Calculated properties

When intermetallic TiPd2Mg (P4/mmm) is calculated with MACE-MPA-0 (machine-learned potential), the formation energy from the elements is -0.64 eV atom⁻¹.
We ran PBE on vacancy-ordered double perovskite dipotassium hexabromoplatinate and found that its effective mass of electrons is 0.51 m_e.
We ran PBEsol on intermetallic MoAg (Cmmm) and found that its formation energy from the elements is 0.47 eV atom⁻¹.
We ran r2SCAN on Ba3SrTa2O9 (barium strontium tantalum oxide) (P-3m1) (+0.8% isotropic strain within the (11-20) plane) and found that its computed direct band gap is 4.091 eV.
We ran SevenNet-0 (machine-learned potential) on HfZrO4 (hafnium zirconate) (Pmmn) ([100] axis strained uniaxially by +1%) and found that its ΔE vs. the undeformed cell is 0.687 meV atom⁻¹ and its uniaxial stress (+ tensile, − compressive) is 1.912 GPa.
We ran LDA on Ga3AlO6 (gallium aluminum oxide) (R3) (remark: doubtful: it includes the strain energy of another functional's geometry) and found that its formation energy from the elements is -2.47 eV atom⁻¹.
When a sheet of ZrSnS4 is calculated with LDA, the electron affinity is 6.58 eV.
We ran LDA on GaAl6N7 (R3m) (+3% biaxial strain in the (0001) plane, other dimensions held) and found that its hole effective mass (harmonic mean over directions) is 0.876 m_e.
When MnPS3 (C2/m) (-0.75% uniaxial strain along [010]) is calculated with rev-vdW-DF2, the magnetic moment is 0.00 Bohr magnetons per atom.
When Pt4GeSi3 (Cmc21) is calculated with PET-OMAD-S (machine-learned potential), the G_H is 60.96 GPa, the Young's modulus (Voigt–Reuss–Hill average) is 164.3 GPa, the Poisson's ratio (Voigt–Reuss–Hill average) is 0.348, the speed of sound (longitudinal, polycrystalline) is 4.517 km s⁻¹, the shear sound speed (polycrystalline) is 2.182 km s⁻¹ and the Θ_D (elastic) is 294.8 K.
When LiAlSi2N4 (I-4) is calculated with PBE+D3(BJ), the formation energy from the elements is -1.41 eV atom⁻¹.
We ran SevenNet-0 (machine-learned potential) on VCr2MoN4 (Pmm2) and found that its G_H is 85.22 GPa, its Young's modulus (Voigt–Reuss–Hill average) is 236.2 GPa, its Poisson's ratio (Voigt–Reuss–Hill average) is 0.386, its speed of sound (longitudinal, polycrystalline) is 8.114 km s⁻¹, its shear sound speed (polycrystalline) is 3.494 km s⁻¹ and its Θ_D (elastic) is 562.4 K.
We ran PBE on Hf2ZrNbO8 (hafnium zirconium niobium oxide) (Pmm2) ([100] axis strained uniaxially by +1.5%) (remark: doubtful) and found that its D(E) averaged from about 0.4 eV below to about 0.4 eV above E_F is 0.259 states/eV per atom.
When zinc-blende ZnS (F-43m) is calculated with GW (G₀W₀@PBEsol), the computed direct band gap is 3.337 eV. In the lab, it shows a band gap of 3.6 eV (β, 0 K).
We ran PBE on intermetallic Ni2CuSn (Fm-3m) ([111] axis strained uniaxially by -2.4%) and found that its volume is 13.3 Å³/atom. When unstrained Ni2CuSn (Fm-3m) is measured, the volume is 13.05 Å³/atom (diffraction).
We ran PBE on B1 scandium monoarsenide and found that its volume is 20.6 Å³/atom. Experimentally, it has a volume of 20.39 Å³/atom (diffraction).
When RuTaO4 (ruthenium tantalum oxide) (Cmmm) (at 5 GPa) is calculated with WC, the magnetic moment is 0.08 Bohr magnetons per atom.
When In4GaAl2P7 (R3m) (-3% uniaxial strain along [11-20]) is calculated with SevenNet-0+D3(BJ) (machine-learned potential), the ΔE vs. the undeformed cell is 4.956 meV atom⁻¹ and the uniaxial stress (+ tensile, − compressive) is -2.248 GPa.
We ran PW91 on YRh2 (Fd-3m) (remark: doubtful: the k-mesh, or the interpolation on it, may be too coarse) and found that its D(E) averaged from about 0.2 eV below to about 0.2 eV above E_F is 0.554 states/eV per atom.
When WMoS3Se (P3m1) (-2% isotropic strain within the (0001) plane) is calculated with GFN1-xTB (tight binding) (remark: doubtful), the effective mass of electrons is 1.42 m_e.
When W3MoSe8 (tungsten molybdenum selenide) (Pmm2) (+2% isotropic strain within the (010) plane) is calculated with HSEsol, the computed E_gap is 1.23 eV.
When LaSO (Cmce) is calculated with PBEsol, the computed direct band gap is 1.897 eV.
When Cd2SSe (R-3m) (ε_biax = +1.6% in the (0001) plane, all other strains zero) is calculated with PBE, the ΔE vs. the undeformed cell is 5.047 meV atom⁻¹ and the ⟨σ_∥⟩ (tension positive) is 2.219 GPa.
We ran PBEsol on Sr2HfRuO6 (I4/m) (+1% biaxial strain in the (001) plane) and found that its volume is 12.9 Å³/atom.
We ran WC on CrFeAs2 (Pmc21) (remark: doubtful) and found that its D(E) averaged from about 0.2 eV below to about 0.2 eV above E_F is 0.561 states/eV per atom and its spin polarisation of the electronic states near the Fermi level is -36.85 %.
We ran PBE on MgZnSe2 (magnesium zinc selenide) (R-3m) (+2% strain along the [0001] axis, no transverse cell relaxation) (remark: doubtful: the gap is so narrow that the bands may be inverted) and found that its hole effective mass (harmonic mean over directions) is 0.592 m_e.
We ran PBEsol on Hf2Ti5N7 (hafnium titanium nitride) (C2/m) (C2/m-type order, 43% pairs of dissimilar atoms) and found that its formation energy from the elements is -1.94 eV atom⁻¹.
We ran GW (G₀W₀@PBE) on HfSSe (P3m1) and found that its computed direct band gap is 2.425 eV.
When Sc3Co2Ge3 (Cmcm) is calculated with MACE-MPA-0 (machine-learned potential), the volume is 16.4 Å³/atom. When it is measured, the volume is 16.76 Å³/atom (diffraction).
When intermetallic W6PtAl (Pm-3) is calculated with MACE-MPA-0 (machine-learned potential) (remark: without LO-TO splitting), the ω_max(Γ) is 320 cm⁻¹.
We ran r2SCAN+D4 on intermetallic MgAg (R-3m) (-1.5% isotropic strain within the (0001) plane) and found that its D(E) averaged from about 0.2 eV below to about 0.2 eV above E_F is 0.303 states/eV per atom, its average Fermi velocity is 11.24 10⁵ m/s, its ΔE vs. the undeformed cell is 4.166 meV atom⁻¹ and its ⟨σ_∥⟩ (tension positive) is -2.421 GPa.
When AgInTe2 (silver indium ditelluride) (P-4m2) is calculated with PBE, the crystal density is 5.648 g/cc, the mean NN distance is 2.821 Å, the a-axis lattice constant is 4.606 Å, the lattice parameter c is 6.623 Å and the average Ag-site bond length (4 nearest neighbors) is 2.806 Å. In experiments on AgInTe2 (chalcopyrite, I-42d), the density is 6.12 g/cm³ (X-ray).